Calculated properties

Al₄PtCoRh₂ (R3̄m)
functional: DFT-PBEsol
remark: without LO-TO splitting
ω_max(Γ): 345 1/cm

NbAl5 (R32)
functional: HSEsol
remark: without LO-TO splitting
ω_max(Γ): 393 1/cm

V2Ta3Si4 (P21/c)
functional: DFT (r2SCAN)
calculated bandgap energy: 0.0 eV

FeMn₂Si (I4/mmm)
functional: DFT-PBEsol
remark: doubtful
bulk elastic modulus: 233 GPa

alpha-Ga2O3 (R-3c)
functional: B3PW91
calculated bandgap energy: 4.8 eV
lab value: band gap = 5.1 eV (α, corundum)

GaZr₄SiC₂ (P6̄m2), -1.2% equibiaxial strain in (101̄0)
functional: PET-OMat-S (machine-learned potential)
energy difference ΔE with respect to the unstrained lattice: 3.377 meV/atom
average in-plane normal stress (+ tensile, − compressive): -2.827 GPa

C₆H₁₄N₄O₆ (P2₁/c), +4.5% equibiaxial strain in (100)
functional: rVV10
remark: doubtful
orientationally averaged effective hole mass (harmonic average): 5.432 m_e

FeRu₂Sc₃ (P4/mmm), pressurized to 12 GPa
functional: DFT-PBEsol
V/N: 14 Å³/atom

AlB2 (P6/mmm), on the lattice of MgB2
functional: DFT (r2SCAN)
DOS within ~0.2 eV of E_F: 0.135 states/eV per atom

Al₃Ru₂Nb (P4/mmm)
functional: PET-OMat-S (machine-learned potential)
formation energy from the elements: -0.5 eV atom⁻¹

Al₃Zn₃Mn₂ (Pmmm)
functional: AM05
remark: doubtful: it includes the strain energy of another functional's geometry
formation energy from the elements: -0.2 eV atom⁻¹

ScRuLa₂Se₆ (Fm3̄m), pressurized to 1 GPa
functional: HSEsol
remark: doubtful
maximum local spin moment: 0.669 Bohr magnetons

Ni₂Co₆Ru (Immm)
functional: MACE-MPA-0 (machine-learned potential)
bulk elastic modulus: 212 GPa

IrMoTaMn (F4̄3m)
functional: DFT-PBEsol
C12: 188.7 GPa
C44: 126.0 GPa
maximum local spin moment: 2.956 Bohr magnetons
Poisson's ratio (Voigt–Reuss–Hill average): 0.307
longitudinal acoustic velocity (polycrystalline average): 5.173 km/s
isotropic aggregate V_S: 2.728 km/s

C4H8N2O4 (C2/m)
functional: DD-RSH-CAM
calculated smallest valence-to-conduction band gap at the same k-point: 7.262 eV

VW₂ZrSi₄ (C2/m)
functional: PET-OMat-S (machine-learned potential)
remark: without LO-TO splitting
ω_max(Γ): 443 1/cm

SnZrLaKO₆ (I4̄)
functional: DFT (r2SCAN)
V/N: 14 Å³/atom

InLaRb₂Te₄ (P2/m)
functional: SevenNet-0 (machine-learned potential)
softest optical mode frequency at q = 0 (negative if unstable): 25.38 1/cm

In4NAsSb2 (P3m1)
functional: PET-OMat-S (machine-learned potential)
V/N: 29 Å³/atom

Sr2OsBiO6 (R-3)
functional: DFT (r2SCAN)
V/N: 15 Å³/atom

Ge5Si3 (P-4m2)
functional: GFN1-xTB (tight binding)
V/N: 23 Å³/atom

Hf2AuNiCu2In2 (P-4m2)
functional: DFT-PBEsol
V/N: 16 Å³/atom

wurtzite-stannite Cu2CdGeS4 (Pmn21), -1.6% uniaxial strain along [001]
functional: DFT-PBEsol
orientationally averaged effective hole mass (harmonic average): 0.338 m_e
energy difference ΔE with respect to the unstrained lattice: 1.943 meV/atom
tension-positive uniaxial stress: -1.924 GPa

C₂H₁₂N₁₂O₄ (C2/c), pressurized to 3 GPa
functional: HSE06+D3
V/N: 8 Å³/atom
lab value: C2H12N12O4 (C2/c) at ambient pressure: volume = 9.21 Å³/atom (173 K, diffraction)

CdSiN2 (I-42d), +2.4% biaxial strain in the (001) plane, other dimensions held
functional: DFT (r2SCAN)
remark: doubtful
orientationally averaged effective hole mass (harmonic average): 1.080 m_e

FeCl2 (P21)
functional: HISS
remark: not the ground state
maximum local spin moment: 3.712 Bohr magnetons
lab value: FeCl2 (hexagonal, R-3m): ordered moment = 4.4 μB (for Fe, neutron diffraction)

VZr₄N₅ (R3̄m)
functional: DFT (r2SCAN)
ρ: 7.075 g cm⁻³
mean NN distance: 2.236 Å
cell parameter a: 3.200 Å
lattice constant c: 38.58 Å
avg. NN distance at the V site (6 neighbors): 2.167 Å

FeCr₂ (P3̄m1)
functional: RPA@PBEsol
remark: doubtful: it includes the strain energy of another functional's geometry
formation energy from the elements: 0.1 eV atom⁻¹

AgNaS (Cmme)
functional: SevenNet-0 (machine-learned potential)
formation energy from the elements: -0.6 eV atom⁻¹

Hf5Ti3W6 (Pm)
functional: hybrid DFT (HSE06)
DOS within ~0.4 eV of E_F: 0.856 states/eV per atom

HfPt6Al (Amm2)
functional: DFT (r2SCAN)
V/N: 15 Å³/atom

HgZn₂S₃ (P1)
functional: hybrid DFT (HSE06)
cell parameter a: 3.864 Å
lattice constant b: 6.880 Å
lattice constant c: 9.681 Å
ρ: 5.972 g cm⁻³
mean NN distance: 2.366 Å